We ran r²SCAN on Rb2CdF2I2 (I4/mmm, No. 139) and found that its unit cell dimension a is 4.815 Å, its lattice constant c is 17.39 Å, its D_calc is 4.738 g/cm3, its mean nearest-neighbour (NN) spacing is 2.707 Å, its shortest Rb–neighbor distance in the first coordination shell is 3.011 Å and its longest Rb–X distance (X = first-shell neighbor) is 3.011 Å. When L12 Pt3Sn (Pm-3m) (-0.5% biaxial strain in the (111) plane) is calculated with r²SCAN, the unit cell dimension a is 4.019 Å, the D_calc is 18.01 g/cm3, the mean nearest-neighbour (NN) spacing is 2.832 Å, the shortest Pt–neighbor distance in the first coordination shell is 2.832 Å, the longest Pt–X distance (X = first-shell neighbor) is 2.851 Å and the strain component in the direction normal to (111) is 0.518 %. As measured, unstrained Pt3Sn (L1_2, Pm-3m) has a = 4.01 Å (298 K). We ran r²SCAN on InTiF5 (Imm2, No. 44) and found that its unit cell dimension a is 7.664 Å, its cell parameter along the b axis is 8.943 Å, its lattice constant c is 3.909 Å, its D_calc is 3.194 g/cm3 and its mean nearest-neighbour (NN) spacing is 1.969 Å. We ran r²SCAN on AlB2-type MnB2 (P6/mmm) and found that its unit cell dimension a is 3.005 Å, its lattice constant c is 3.020 Å, its D_calc is 5.381 g/cm3, its mean nearest-neighbour (NN) spacing is 1.923 Å, its shortest B–neighbor distance in the first coordination shell is 1.735 Å and its longest B–X distance (X = first-shell neighbor) is 1.735 Å. In experiments on MnB2 (P6/mmm), a = 3.009, c = 3.039 Å and the density is 5.3 g/cm³ (hexagonal, 298 K). When RhAl3 (P63/mmc, No. 194) is calculated with r²SCAN, the unit cell dimension a is 4.255 Å, the lattice constant c is 7.743 Å, the D_calc is 5.028 g/cm3, the mean nearest-neighbour (NN) spacing is 2.502 Å and the minimum distance from Rh to any other atom is 2.457 Å. We ran r²SCAN on K2CaCl4 (C2/m, No. 12) (-1% biaxial strain parallel to (010)) and found that its unit cell dimension a is 13.22 Å, its cell parameter along the b axis is 4.098 Å, its lattice constant c is 8.409 Å, its D_calc is 2.171 g/cm3, its mean nearest-neighbour (NN) spacing is 2.839 Å and its shortest K–neighbor distance in the first coordination shell is 3.153 Å. We ran PBEsol on BiMoN3 (Cmcm, No. 63) and found that its unit cell dimension a is 3.534 Å, its cell parameter along the b axis is 13.16 Å, its lattice constant c is 6.091 Å, its D_calc is 8.134 g/cm3 and its mean nearest-neighbour (NN) spacing is 1.932 Å. We ran r²SCAN on Sb2Ge2O7 (C2/m, No. 12) (external pressure of 12 GPa) and found that its unit cell dimension a is 7.133 Å, its cell parameter along the b axis is 7.252 Å, its lattice constant c is 4.904 Å, its D_calc is 6.593 g/cm3, its mean nearest-neighbour (NN) spacing is 1.817 Å and its Sb-site bond length averaged over the 6 nearest neighbours is 2.229 Å. We ran r²SCAN on CuAu-ordered copper indium sulfide (P-4m2, No. 115) and found that its unit cell dimension a is 3.932 Å, its lattice constant c is 5.488 Å, its D_calc is 4.745 g/cm3 and its mean nearest-neighbour (NN) spacing is 2.357 Å. When it is measured, a = 3.932, c = 5.498 Å (single crystal, single-crystal X-ray diffraction). When CuInS2 (tetragonal, I-42d) is measured, the density is 4.73 g/cm³. We ran r²SCAN on In2GaAlAs4 (R3m, No. 160) and found that its unit cell dimension a is 4.163 Å, its lattice constant c is 40.90 Å, its D_calc is 5.079 g/cm3 and its mean nearest-neighbour (NN) spacing is 2.501 Å. When YPt2Al3 (P6/mmm, No. 191) is calculated with r²SCAN, the unit cell dimension a is 5.374 Å, the lattice constant c is 4.183 Å, the D_calc is 8.889 g/cm3 and the mean nearest-neighbour (NN) spacing is 2.687 Å. When YPt2Al3 (YPt2Al3 type, Cmmm) is measured, the density is 8.93 g/cm³ (single crystal, X-ray density, single-crystal XRD). When L-Mg2NF is calculated with PBEsol, the unit cell dimension a is 4.181 Å, the lattice constant c is 10.02 Å, the D_calc is 3.095 g/cm3, the mean nearest-neighbour (NN) spacing is 2.123 Å, the shortest Mg–neighbor distance in the first coordination shell is 2.123 Å and the longest Mg–X distance (X = first-shell neighbor) is 2.137 Å. As measured, it has a = 4.186, c = 10.042 Å (tetragonal, powder X-ray diffraction) and a density of 3.07 g/cm³ (tetragonal, X-ray density, powder X-ray diffraction). When Au3AsTe4 (I-42m, No. 121) (+2.25% biaxial strain parallel to (001)) is calculated with r²SCAN, the unit cell dimension a is 6.421 Å, the lattice constant c is 11.99 Å, the D_calc is 7.899 g/cm3, the mean nearest-neighbour (NN) spacing is 2.715 Å, the shortest As–neighbor distance in the first coordination shell is 2.734 Å and the longest As–X distance (X = first-shell neighbor) is 2.734 Å. We ran r²SCAN on Mg2Pd2Al (Immm, No. 71) and found that its unit cell dimension a is 4.018 Å, its cell parameter along the b axis is 5.542 Å, its lattice constant c is 7.782 Å, its D_calc is 5.528 g/cm3 and its mean nearest-neighbour (NN) spacing is 2.587 Å. When BaCa3S4 (Cmmm) is calculated with r²SCAN, the unit cell dimension a is 8.360 Å, the cell parameter along the b axis is 11.79 Å, the lattice constant c is 4.160 Å, the D_calc is 3.124 g/cm3, the mean nearest-neighbour (NN) spacing is 2.893 Å and the shortest Ba–neighbor distance in the first coordination shell is 3.057 Å. We ran HSE06 on SiO2 (C2) (-0.8% biaxial strain in the (010) plane) and found that its unit cell dimension a is 5.062 Å, its cell parameter along the b axis is 8.730 Å, its lattice constant c is 8.298 Å, its D_calc is 2.177 g/cm3, its mean nearest-neighbour (NN) spacing is 1.607 Å and its shortest Si–neighbor distance in the first coordination shell is 1.605 Å. In the lab, unstrained SiO2 (α-tridymite) shows a density of 2.27 g/cm³ (298 K). We ran PBEsol on LaFe2Si2 (I4/mmm) and found that its unit cell dimension a is 4.009 Å, its lattice constant c is 9.786 Å, its D_calc is 6.477 g/cm3 and its mean nearest-neighbour (NN) spacing is 2.440 Å. In the lab, LaFe2Si2 (I4/mmm) shows a = 4.042, c = 10.14 Å (X-ray diffraction). When AlB4N3P2 (R3m) (-1% biaxial strain in the (0001) plane) is calculated with r²SCAN, the unit cell dimension a is 2.931 Å, the lattice constant c is 36.17 Å, the D_calc is 3.224 g/cm3, the mean nearest-neighbour (NN) spacing is 1.712 Å, the shortest B–neighbor distance in the first coordination shell is 1.537 Å and the longest B–X distance (X = first-shell neighbor) is 1.955 Å. We ran r²SCAN on rutile-type osmium dioxide and found that its unit cell dimension a is 4.466 Å, its lattice constant c is 3.193 Å, its D_calc is 11.59 g/cm3, its mean nearest-neighbour (NN) spacing is 1.946 Å, its shortest Os–neighbor distance in the first coordination shell is 1.946 Å and its longest Os–X distance (X = first-shell neighbor) is 2.005 Å. In experiments on OsO2 (P42/mnm), a = 4.51, c = 3.19 Å (tetragonal) and the density is 11.38 g/cm³ (rutile, directly measured density). When ordered Nb3Mo0.5W1.5 (Amm2, No. 38) is calculated with r²SCAN, the unit cell dimension a is 4.580 Å, the cell parameter along the b axis is 4.572 Å, the lattice constant c is 16.25 Å, the D_calc is 11.76 g/cm3 and the mean nearest-neighbour (NN) spacing is 2.779 Å. When LaAlS2 (Pm) is calculated with HSE06, the unit cell dimension a is 4.120 Å, the cell parameter along the b axis is 4.007 Å, the lattice constant c is 5.658 Å, the D_calc is 4.316 g/cm3, the mean nearest-neighbour (NN) spacing is 2.497 Å and the average distance between each S atom and its closest neighbour is 2.361 Å. We ran r²SCAN on ordered Sr1.5Ca0.5Zn (P4/mmm, No. 123) and found that its unit cell dimension a is 3.932 Å, its lattice constant c is 13.85 Å, its D_calc is 3.363 g/cm3 and its mean nearest-neighbour (NN) spacing is 3.442 Å. We ran r²SCAN on zirconium germanate (Cmmm, No. 65) (-0.75% biaxial strain parallel to (010)) and found that its unit cell dimension a is 6.480 Å, its cell parameter along the b axis is 6.692 Å, its lattice constant c is 3.043 Å, its D_calc is 5.734 g/cm3, its mean nearest-neighbour (NN) spacing is 1.925 Å and its shortest O–neighbor distance in the first coordination shell is 1.864 Å. When AgPbCl3 (Pm, No. 6) is calculated with PBEsol, the unit cell dimension a is 5.577 Å, the cell parameter along the b axis is 4.309 Å, the lattice constant c is 7.122 Å, the D_calc is 4.392 g/cm3, the mean nearest-neighbour (NN) spacing is 2.650 Å and the average distance between each Cl atom and its closest neighbour is 2.636 Å. When silver(II) sulfate (P-1, No. 2) (-1.5% biaxial strain parallel to (010)) is calculated with r²SCAN, the unit cell dimension a is 4.641 Å, the cell parameter along the b axis is 4.788 Å, the lattice constant c is 8.090 Å, the D_calc is 4.173 g/cm3, the mean nearest-neighbour (NN) spacing is 1.591 Å and the shortest S–neighbor distance in the first coordination shell is 1.474 Å. When ScSb3Se4Te2 (Cm, No. 8) is calculated with r2SCAN+D3(BJ), the unit cell dimension a is 19.93 Å, the cell parameter along the b axis is 4.031 Å, the lattice constant c is 7.257 Å, the D_calc is 5.625 g/cm3, the mean nearest-neighbour (NN) spacing is 2.736 Å and the angle between the a and c axes of the conventional cell is 96.30 deg. We ran r²SCAN on Mg3Cd2ZnS6 (P3m1) and found that its unit cell dimension a is 4.028 Å, its lattice constant c is 19.68 Å, its D_calc is 3.335 g/cm3 and its mean nearest-neighbour (NN) spacing is 2.445 Å. We ran PBEsol on YNiSb (F-43m, No. 216) and found that its unit cell dimension a is 6.271 Å, its D_calc is 7.256 g/cm3, its mean nearest-neighbour (NN) spacing is 2.715 Å, its shortest Y–neighbor distance in the first coordination shell is 2.715 Å and its longest Y–X distance (X = first-shell neighbor) is 2.715 Å. Experiment gives YNiSb (F-43m) a = 6.312 Å (diffraction). When Pb4SnTe5 (R-3m, No. 166) is calculated with r²SCAN, the unit cell dimension a is 4.596 Å, the lattice constant c is 56.37 Å, the D_calc is 7.659 g/cm3 and the mean nearest-neighbour (NN) spacing is 3.244 Å. We ran PBEsol on Ba3FeNb2O9 (P-3m1) and found that its unit cell dimension a is 5.734 Å, its lattice constant c is 7.039 Å, its D_calc is 6.610 g/cm3 and its mean nearest-neighbour (NN) spacing is 2.160 Å. When YAlN2 (P3m1, No. 156) (-1.5% uniaxial deformation along [1-100]) is calculated with r²SCAN, the unit cell dimension a is 3.429 Å, the lattice constant c is 5.510 Å, the D_calc is 4.218 g/cm3, the mean nearest-neighbour (NN) spacing is 1.970 Å, the shortest Al–neighbor distance in the first coordination shell is 1.851 Å and the longest Al–X distance (X = first-shell neighbor) is 2.063 Å. We ran r²SCAN on GaAl4SbAs4 (Imm2, No. 44) (external pressure of 6 GPa) and found that its unit cell dimension a is 3.986 Å, its cell parameter along the b axis is 19.93 Å, its lattice constant c is 5.624 Å, its D_calc is 4.454 g/cm3, its mean nearest-neighbour (NN) spacing is 2.418 Å and its Sb-site bond length averaged over the 4 nearest neighbours is 2.561 Å.